Computed values

crystal & symmetry & system & functional & remark & top zone-centre optical mode [cm⁻¹] & experiment \\
\hline
antiperovskite Ca$_{3}$SnO & No. 221 & under biaxial strain of +0.75% in the (111) plane & CHGNet 0.3.0 (machine-learned potential) & without LO-TO splitting & 158 & - \\
ScNbB$_{2}$ & No. 38 & - & PBEsol & without LO-TO splitting & 729 & - \\
Y$_{2}$In$_{2}$AlN$_{5}$ & No. 166 & - & HSE06 & without LO-TO splitting & 660 & - \\
ordered In$_{0.75}$Ga$_{0.25}$As$_{0.25}$Sb$_{0.75}$ & No. 160 & lattice parameters set to In$_{3}$GaPSb$_{3}$ values & PET-MAD-S 1.6 (machine-learned potential) & without LO-TO splitting & 219 & - \\
PbCd$_{2}$Te$_{3}$ & No. 44 & - & PBEsol & without LO-TO splitting & 147 & - \\
Ca$_{3}$Al$_{4}$Cd$_{2}$ & No. 189 & - & MACE-MPA-0 (machine-learned potential) & without LO-TO splitting & 242 & - \\
scheelite-type BaMoO4 & I41/a & - & r2SCAN & without LO-TO splitting & 902 & highest zone-centre phonon = 892 cm⁻¹ (spontaneous Raman) \\
CuCdAlS$_{3}$ & No. 8 & - & r2SCAN & without LO-TO splitting & 470 & - \\
Ga$_{3}$B$_{2}$P$_{3}$Sb$_{2}$ & No. 160 & under biaxial strain of +0.5% in the (0001) plane & PET-OMAD-S (machine-learned potential) & without LO-TO splitting & 687 & - \\
TaPtAl & No. 216 & - & SevenNet-0 (machine-learned potential) & without LO-TO splitting & 277 & - \\
PoGa2S4 & I4/m & +1.2% biaxial strain in the (001) plane & PBEsol & without LO-TO splitting & 392 & - \\
In5N3As2 & R3m & - & PET-OMat-S (machine-learned potential) & without LO-TO splitting & 508 & - \\
CeSnO$_{4}$ & No. 123 & under biaxial strain of -3% in the (001) plane & PBEsol & without LO-TO splitting & 615 & - \\
PbWF$_{6}$ & No. 225 & - & r2SCAN & without LO-TO splitting & 610 & - \\
MgZrZn & No. 129 & +3.6% biaxial strain parallel to (001), zero out-of-plane strain & PET-MAD-S 1.6 (machine-learned potential) & doubtful: it relaxed to a cell whose proportions differ from the given one's by over 8%; without LO-TO splitting & 221 & - \\
Hf4RhIn & P4/mmm & +1.2% biaxial strain in the (001) plane & PET-OMAD-S (machine-learned potential) & without LO-TO splitting & 160 & - \\